DFT results

* PdAg<sub>3</sub>Au<sub>2</sub>Sn<sub>2</sub> (space group Pm): GGA-PBE volume 18.8 Å³ per atom
* AlBAs<sub>2</sub> (space group P-4m2): GW (G₀W₀@PBE) calculated smallest direct gap 1.385 eV
* Sn<sub>3</sub>SiO<sub>8</sub> (space group R-3), +2.4% biaxial strain in the (0001) plane: GGA-PBEsol volume 10.5 Å³ per atom
* Eu<sub>2</sub>Tl<sub>2</sub>In (space group Pbam): PBE+U net moment 0.00 μB per atom
* LaNi<sub>3</sub> (space group R-3m), +1% biaxial strain in the (0001) plane: GGA-PBEsol (remark: doubtful) density of states within about 0.4 eV of the Fermi level 0.831 states/eV per atom
* MgPbO<sub>3</sub> (space group R3c), at 5 GPa: DFT-LDA volume 11.3 Å³ per atom
* AuInO<sub>2</sub> (space group R-3m): GGA-PBEsol volume 14.7 Å³ per atom
* PbSiCSn (space group P3m1), at 2 GPa: DFT-LDA density of states within about 0.4 eV of the Fermi level 0.347 states/eV per atom
* Sb<sub>2</sub>SSeI<sub>2</sub> (space group Pmn2<sub>1</sub>), -1.2% uniaxial strain along [010]: MACE-MPA-0+D3(BJ) (machine-learned potential) energy relative to the unstrained cell 0.384 meV/atom, uniaxial stress, positive in tension -0.329 GPa
* TaMo (space group Cmmm): EAM (force field) bulk modulus 232 GPa
* Co<sub>3</sub>Pt<sub>2</sub>Mn (space group P4/mmm): PET-OMat-S (machine-learned potential) volume 12.8 Å³ per atom
* Zn<sub>2</sub>SeTe (space group P3m1), -1.2% uniaxial strain along [0001]: GLLB-SC mean electron mass 0.12 electron masses
* fluorite-type CoSi2 (space group Fm-3m): DFT-LDA volume 12.2 Å³ per atom [measured: volume 12.87 Å³/atom (diffraction)]
* Fe<sub>3</sub>PtPdNi (space group Pmm2): r²SCAN density of states within about 0.2 eV of the Fermi level 0.547 states/eV per atom, spin polarisation near the Fermi level -57.29 %, largest spin moment on one atom 3.361 μB
* WSMoO9 (space group P2/m): GGA-PBE volume 13.4 Å³ per atom
* In3P2As (space group I-4m2): PBE+D4 (remark: without LO-TO splitting) top optical phonon 318 cm⁻¹